Calculated properties

Ni1 P1 Zr2(010) (space group P2₁/m), 5.5 Å thick film | LDA | D(E) averaged from about 0.2 eV below to about 0.2 eV above EF 1.171 states/eV per atom
Au1 Cu1 Sn2(11-20) (space group P-3m1), 6.5 Å thick film | PBE | surface energy per unit area 0.7 J/m^2
beta-molybdenum monoboride(001), 10.7 Å thick film | r2SCAN | vacuum work function 4.2 eV
Ge1 Hf1 O8 Ti1 Zr1 (space group I-4) | SCAN | formation energy per atom -3.3 eV/atom
ordered In₀.₅Ga₀.₅Se, 2D form | HSE06@PBE | electron affinity 4.1 eV
VMnB2 (space group Amm2), (010) surface, 9.0 Å film | PBE (remark: doubtful) | D(E) averaged from about 0.2 eV below to about 0.2 eV above EF 0.747 states/eV per atom | spin polarization near the Fermi level 6.40 % | largest local magnetic moment (spin contribution) 3.002 μB
ε-Ti2N (space group P42/mnm), (001) surface, 6.0 Å film | LDA | D(E) averaged from about 0.2 eV below to about 0.2 eV above EF 1.096 states/eV per atom
C2 Hf4 N3 Ti1 (space group Cm), hafnium-site tantalum (Ta_Hf) (site 2 of 4), 1/12 substitution | PET-MAD-S 1.6 (machine-learned potential) | substitution energy E_sub 0.6 eV
ordered Sn₀.₅Ge₀.₅Se₀.₂₅Te₀.₇₅ (space group Pm), 2D form, 1L | LDA (remark: doubtful: it includes the strain energy of another functional's geometry) | formation energy per atom -0.1 eV/atom
Ru1 Si2 (space group Fm-3m) | PET-OMat-S (machine-learned potential) | cell volume per atom 15 Å³ per atom
As2 Ga1 In2 P1 (space group Imm2), indium-site zinc (Zn_In) (next to 4 As), 1/10 substitution | PBE | calculated HOMO-LUMO energy gap ΔEHL 0.000 eV
corundum-type indium sulfide(0001), 11.7 Å thick film | LDA (remark: doubtful: it includes the strain energy of another functional's geometry) | surface energy per unit area 0.3 J/m^2
Cr1 Sb2 Ti1 (space group P-3m1) | PET-OMat-S (machine-learned potential) | C44 82.78 GPa | Voigt-Reuss-Hill Poisson ratio ν_VRH 0.273 | longitudinal wave velocity of the polycrystalline aggregate 4.445 km/s | shear sound speed (polycrystalline) 2.482 km/s | Debye temperature from elastic constants 296.9 K
titanium disulfide (TiS₂) (space group P-3m1), 2D form, N = 4 layers | PBE+D3(BJ) | cleaving energy 0.6 J/m^2
Mg2SnSiN4 (space group I-4), (100) surface, 9.4 Å film | LDA | electron affinity 5.4 eV
tin antimonide (SnSb), (100)-oriented film, thickness ≈ 15 Å | WC (remark: doubtful) | D(E) averaged from about 0.2 eV below to about 0.2 eV above EF 0.427 states/eV per atom
GaAl2PAs2 (space group I-4m2), (100) surface, 8.0 Å film | HSE06@PBE | calculated min. direct gap 2.303 eV
PtSn4-type IrSn₄ | PBE | formation energy per atom -0.2 eV/atom
rock salt hafnium carbide | PBEsol | length of lattice vector a 4.605 Å | ρ 12.96 g/cm^3 | mean NN distance 2.302 Å | mean nearest-neighbour (NN) distance of carbon for a coordination number of 6 2.302 Å [observed: a = 4.64 Å, density = 12.7 g/cm³ (cubic)]
Ga2 N1 P1(11-20) (space group P3m1), 5.3 Å thick film | PBE | calculated band gap 1.0 eV
LaIrSi3 (space group I4mm) | PBEsol | cell volume per atom 18 Å³ per atom [observed: volume = 17.99 Å³/atom (diffraction)]
layered LiTiO2 (space group R-3m) | PBE | D(E) averaged from about 0.2 eV below to about 0.2 eV above EF 0.404 states/eV per atom | average band velocity magnitude at EF 3.785 10⁵ m/s
ordered Cs₀.₅K₀.₅CdCl₃ (space group Fm-3m) | revPBE+D3(BJ) | formation energy per atom -1.7 eV/atom
cubic ReO3 (space group Pm-3m), neutral Re vacancy, 32-atom cell, Re-rich | PBE | E_f 11.4 eV
3R-MoSSe, 2D form, N = 2 layers | PBE+D2 | calculated band gap 0.9 eV [observed: MoSSe (Janus 1H monolayer, P3m1): optical gap = 1.75 eV (monolayer, 77 K, photoluminescence)]
ordered GaTe₀.₅S₀.₅ (space group R3m), 2D form, N = 2 layers | rev-vdW-DF2 (remark: doubtful) | ionisation energy 5.7 eV
SnGeS2 (space group Cm), (010) surface, 4.0 Å film | PBE | ionisation energy 4.9 eV
Cd2 Te3 Zn1(110) (space group Cmc2₁), 8.8 Å thick film | HSE06@PBE | ionisation energy 5.8 eV
Ge1 La1 Pt2 Si1, (010)-oriented film, approximately 11 Å in thickness, {100}-oriented in the parent tetragonal frame, lutetium in place of the outermost lanthanum | PBEsol | mean NN distance 2.559 Å | geometric thickness (center to center of the outermost atoms) 9.254 Å | distance from a substituted site to the nearest host atom in the film 2.955 Å
ordered Ga₀.₂₅Al₀.₇₅P₀.₇₅As₀.₂₅ (space group Pmm2), neutral aluminum monovacancy (V_Al) (site 3 of 3), 32-atom host supercell, chemical potentials taken from the elemental phases | LDA (remark: doubtful: it includes the strain energy of another functional's geometry) | E_f 4.4 eV
C1 N1 Nb1 Ti1 (space group R3m), neutral niobium on the titanium site (Nb_Ti), 28-atom host supercell | PBE | D(E) averaged from about 0.4 eV below to about 0.4 eV above EF 0.342 states/eV per atom
GeSi3O8 (space group P-4), B substituting for Si (site 2 of 2), 1 in 6 | PBE | net μ_spin per cell 1 μB | largest local magnetic moment (spin contribution) 0.370 μB